Al2Cu4VTi in No. 123
functional: r2SCAN
maximum spin moment within an atomic sphere: 2.01 μ_B

CoLiRbBr4 in No. 11
functional: r²SCAN+U+rVV10
maximum spin moment within an atomic sphere: 2.59 μ_B

pyrite-type NiS2
functional: r2SCAN
maximum spin moment within an atomic sphere: 1.31 μ_B
altermagnetic stabilisation energy, min E_other − min EAM: -13 meV per magnetic atom
experiment: ordered moment 1.17 μB (for Ni, 4.2 K, neutron powder diffraction)

TiZrSe3 in No. 12
functional: r2SCAN
maximum spin moment within an atomic sphere: 0.89 μ_B

MgZnNiF6 in P-31c
functional: r²SCAN+U
maximum spin moment within an atomic sphere: 1.77 μ_B
average spin splitting within 1 eV below the valence band maximum: 0.014 eV
mean spin-splitting energy over the first 1 eV of the unoccupied bands: 0.004 eV
altermagnetic stabilisation energy, min E_other − min EAM: 0.3 meV per magnetic atom

Ga3Ti5 in No. 140
functional: r2SCAN
maximum spin moment within an atomic sphere: 0.74 μ_B
altermagnetic stabilisation energy, min E_other − min EAM: -49 meV per magnetic atom

FeTlCl3 in No. 12
functional: r²SCAN+U+rVV10
maximum spin moment within an atomic sphere: 3.47 μ_B

MnK4As2S8 in No. 13
functional: r²SCAN+rVV10
maximum spin moment within an atomic sphere: 4.36 μ_B
altermagnetic stabilisation energy, min E_other − min EAM: -4.9 meV per magnetic atom